compound; symmetry; case; method; remark; result; experiment
IrMoO5; Amm2; -; PET-MAD-S 1.6 (machine-learned potential); -; "modulus of rigidity (Hill average) 83.10 GPa; E_Hill 219.7 GPa; ν_H 0.322; polycrystalline longitudinal elastic wave velocity v_l 6.842 km/s; transverse sound velocity v_t of the polycrystalline aggregate 3.507 km/s; Debye temperature Θ_D from the average sound velocity 498.4 K"; -
monoclinic RbKBa3Sr3; Pm; -; r²SCAN; -; "average distance from Ba to its 12 nearest neighbors 4.539 Å; average distance from Sr to its 12 nearest neighbors 4.532 Å"; -
trigonal PdNiBiSb(11-20) surface; P3m1; thickness t = 6.2 Å; GGA-PBE; -; E_surf 0.78 J/m²; -
tetragonal RuCuAl4(100) surface; I422; thickness t = 11.9 Å; r²SCAN+rVV10; -; work function 4.32 eV; -
monoclinic TaSbO5; Pm; tin substituting for antimony, substitution level 1/4; GGA-PBE; doubtful; "total magnetization of the cell 0.249 μB; maximum site-projected spin moment 0.031 μB"; -
GeBiSbTe4; -; As substituting for Te (next to 3 Bi and 3 Sb) in a sheet, 6.25% As; DFT-LDA; doubtful; work function 5.37 eV; -
Heusler ZrCo2Sn(110) surface; Fm-3m; thickness t = 4.4 Å; r²SCAN+rVV10; doubtful; work function 3.93 eV; -
tetragonal GeSi2C2Sn(100) surface; I-4m2; thickness t = 3.5 Å; WC; doubtful: it includes the strain energy of another functional's geometry; E_surf 0.92 J/m²; -
tetragonal Ga2AlP2Sb(100) surface; I-4m2; thickness t = 6.1 Å; GGA-PBE; -; "average nearest-neighbor distance 2.429 Å; slab thickness d between the centres of the outermost atoms 4.916 Å; minimum atomic pair distance r_min 2.372 Å"; -
tetragonal scheelite BiVO4; -; chlorine substituting for oxygen, 3.12% Cl doping; r²SCAN+rVV10; doubtful: differences from other cells or methods may come from unequal k-meshes, smearings or other settings; maximum site-projected spin moment 0.687 μB; -
tetragonal CuAl3; P4/mmm; -; optB86b-vdW; -; density of states within about 0.4 eV of the Fermi energy 0.346 states/eV per atom; -
SnSi4C5; R3m; neutral Si vacancy (site 2 of 4), 40-atom cell, from the pure elements; PET-OMat-S (machine-learned potential); -; energy of formation 6.75 eV; -
tetragonal HfZrGe2S8; P422; -; GGA-PBE; -; density of states within about 0.4 eV of the Fermi energy 0.117 states/eV per atom; -
zinc-blende SiGe; -; -; GGA-PBE; -; volume 21.9 A^3/atom; -
orthorhombic HfPtSi2; Pmn21; -; GGA-PBE; -; volume 15.7 A^3/atom; -
cubic Ag3TaSe4; P-43m; -; PET-OMat-S (machine-learned potential); -; volume 30.9 A^3/atom; -
Fe2Ni3; C2/m; -; EAM (force field); -; lowest q = 0 optical phonon frequency ν_opt (minus sign if imaginary) 192.6 cm-1; -
SnGe3Se2Te2; Cm; -; r²SCAN; doubtful; harmonic mean of the directional hole effective masses 0.066 m_e; -
AlN(11-20) surface; -; thickness t = 7.8 Å; r²SCAN+D4; -; conduction band minimum below the vacuum level 2.49 eV; AlN (P63mc): electron affinity = 1.9 eV
tetragonal perovskite PbTiO3; -; neutral lead-on-titanium antisite defect, biaxial ε_∥ = +2% on (001), 40 atoms/cell; HSE; -; "calculated widest DOS gap near the Fermi level E_F 2.894 eV; calculated ε(lowest unoccupied) − ε(highest occupied) 2.894 eV"; -
aurostibite (AuSb2); -; (001) surface plane, thickness t = 10.2 Å; GGA-PBE; -; work function 4.28 eV; -
rhombohedral TiRh; R-3m; -; AM05; -; volume 14.8 A^3/atom; TiRh (P4/mmm): volume = 14.95 Å³/atom (diffraction)
beta-Sn3N4; -; neutral interstitial nitrogen, 28-site supercell, μ_Sn at the Sn-rich limit; r²SCAN; doubtful: it includes the strain energy of another functional's geometry; energy of formation 1.28 eV; -
rhombohedral Ga2NAs; R3m; -; GGA-PBEsol; -; volume 16.7 A^3/atom; -